sodium niobate (space group R3c), Ti atom occupying a Nb lattice site, sublattice concentration 1/8 / rev-vdW-DF2+U (remark: doubtful) / net spin magnetisation per cell: 0.333 μ_B / largest local magnetic moment (spin contribution): 0.031 μ_B
Ba2Ag2PBi (space group P-6m2) / DFT-PBEsol (remark: doubtful) / DOS within ~0.2 eV of E_F: 0.085 states/eV per atom
IGZO (space group R3m) / WC / calculated maximum gap around the Fermi energy: 1.153 eV / calculated HOMO-LUMO energy gap ΔE_HL: 1.153 eV; vs experiment: InGaZnO4 (phase not stated): band gap = 3.4 eV
InGa2As2Sb (space group P3m1) / PET-OMAD-S (machine-learned potential) / incompressibility: 54 GPa
Cu2GaAlO4 (010) surface (space group C2/m), 4.4 Å thick / DFT-PBE / E_vac − E_CBM: 4.0 eV
ZrMoSe4 (space group P-6m2), neutral Zr-on-Mo antisite, 24-atom supercell / DFT (LDA) / DOS within ~0.4 eV of E_F: 0.488 states/eV per atom
AuSbS2 (space group P4mm), atomically thin sheet, 2-layer-thick film / PBE+D3(BJ) / cleavage energy E_cl: 0.7 J/m²
Fe2Ni (space group P-3m1) / DFT-PBEsol / unit-cell edge length a: 3.967 Å / length of lattice vector c: 2.421 Å / calculated density: 8.573 g/cc / mean NN distance: 2.415 Å / closest atom–atom distance: 2.411 Å
Pb2Mg3As2O2 (space group I4/mmm), neutral Mg interstitial, 36-atom cell, from the pure elements / r²SCAN+rVV10 (remark: doubtful: it includes the strain energy of another functional's geometry) / formation enthalpy: 1.9 eV
Hf4Zr4SiCN6 (space group P2/m) / DFT-PBEsol (remark: doubtful: it includes the strain energy of another functional's geometry) / E_form: -1.7 eV per atom
RuCoGeSi (001) surface (space group P2_1), 9.4 Å thick / DFT (LDA) / DOS within ~0.2 eV of E_F: 0.892 states/eV per atom / electron spin polarization in an energy window around E_F: -14.03 % / largest local magnetic moment (spin contribution): 0.378 μ_B
Ni2Cu3 (space group Immm) / DFT-PBE / mean atomic volume: 11 Å³ per atom
BiSbSeTe2, atomically thin sheet / r²SCAN+D3(BJ) / E_vac − E_CBM: 4.3 eV
PbBiFeZrO6 (space group Imm2) / DFT-PBEsol / mean atomic volume: 14 Å³ per atom
Pr2TiAlO6 (space group R-3) / DFT (LDA) (remark: doubtful: it includes the strain energy of another functional's geometry) / alloy formation enthalpy from the R-3c parent compounds PrTiO3 and PrAlO3: 5.030 meV per atom
In2AlAs2Sb (100) surface (space group Imm2), 8.7 Å thick / HSE06+D3(BJ) / calculated E_g^dir: 1.625 eV
In8P6AsSb (space group Cm) / AM05 / E_form: -0.2 eV per atom
Al3GaN4 (space group Pm-3m), neutral Al vacancy, 32-atom cell / DFT-PBEsol / average outward displacement of the defect's nearest neighbors: 0.116 Å / max. displacement of host atoms: 0.124 Å
Sr-åkermanite (strontium magnesium disilicate) / LAK / E_form: -3.3 eV per atom; vs experiment: formation enthalpy = -921.74 kcal/mol, or -3.3309 eV/atom (298 K)
MnFe (space group Pm-3m) / DFT (r2SCAN) / DOS within ~0.2 eV of E_F: 1.129 states/eV per atom / average Fermi velocity: 3.161 10⁵ m/s / electron spin polarization in an energy window around E_F: -79.07 % / largest local magnetic moment (spin contribution): 3.445 μ_B
orthorhombic MgGeN2 (space group Pna21), (010) surface, 16.6 Å film / MACE-MPA-0 (machine-learned potential) / surface energy γ: 1.8 J/m²
YSc2N3 (space group C2/m), neutral Sc-site vacancy (site 1 of 2), 24-atom supercell / mBJ / largest local magnetic moment (spin contribution): 0.515 μ_B
wurtzite AlP (space group P63mc), (10-10) surface, 6.7 Å film / DFT-PBEsol / E_vac − E_CBM: 3.9 eV
InGaO3 (0001) surface (space group R-3), 4.7 Å thick / PBE+D3 (remark: doubtful: it includes the strain energy of another functional's geometry) / surface energy γ: 1.4 J/m²
IrPd2NiGe2 (001) surface (space group P-4m2), 12.7 Å thick / DFT (r2SCAN) / DOS within ~0.2 eV of E_F: 0.429 states/eV per atom
M'-yttrium tantalate (010) surface, 10.8 Å thick / DFT-PBEsol / calculated E_g^dir: 4.180 eV; vs experiment: bulk YTaO4 (C2/c): optical gap = 5.0 eV (single crystal, absorption edge from Tauc plots of polarized transmittance)
InBAl2Sb3P (space group Amm2) / DFT-PBEsol / alloy formation enthalpy from the Pmm2 parent compounds InBAl2Sb4 and InBAl2P4: 40.52 meV per atom
indium bismuthide (110) surface (space group F-43m), 7.3 Å thick / SevenNet-0 (machine-learned potential) / surface energy γ: 0.3 J/m²
Ga2Al3As5, (100) film, about 8 Å thick ({110} on the underlying cubic axes), with Sb for the outermost As / vdW-DF / calculated E_g^dir: 0.764 eV
In2AlP3 (space group P3m1), Ge atom occupying a P lattice site (next to 1 Al and 3 In), sublattice concentration 1/12 / DFT-PBE / unit-cell edge length a: 4.102 Å / length of lattice vector c: 10.21 Å / ⟨d_NN⟩ (dopant site, 4-fold coordination): 2.574 Å / relative change in volume per atom: 1.086 %
Ti2N2ClBr (space group Pmm2), atomically thin sheet, 3-layer-thick film / r²SCAN+rVV10 (remark: doubtful) / E_vac − E_CBM: 5.6 eV
SbBN2 (space group P-3m1) / PBE0 / calculated maximum gap around the Fermi energy: 3.214 eV / calculated HOMO-LUMO energy gap ΔE_HL: 3.214 eV